First-principles data

triclinic FeCo₃Ni₂ in No. 2 / DFT (PBEsol) / computed band gap 0.00 eV
GaAl3P2Sb2 in Cm / HSE06 hybrid DFT / computed band gap 1.06 eV
monoclinic SrYMg₄Pt₂ in No. 6 / LDA (VWN) / computed band gap 0.00 eV
rhombohedral ScPt₄Al₃ in No. 166 / HSE06 hybrid DFT / computed band gap 0.00 eV
(1 1 0)-oriented tetragonal PtAg₅ surface in No. 123, 8.0 Å film / rev-vdW-DF2 / computed band gap 0.00 eV
(1 0 0)-oriented tetragonal Ti₄Fe surface in No. 87, 3.5 Å film / HISS / computed band gap 0.00 eV
(1 0 0)-oriented tetragonal CaNiO₃ surface in No. 140, 7.6 Å film / HSE06 hybrid DFT / computed band gap 0.00 eV
(1 1 0)-oriented wolframite-type magnesium molybdate surface, 10.9 Å film / r2SCAN+rVV10 / computed band gap 3.13 eV; vs experimental value: bulk MgMoO4 (C2/m): band gap = 4.97 eV (single crystal, optical absorption edge)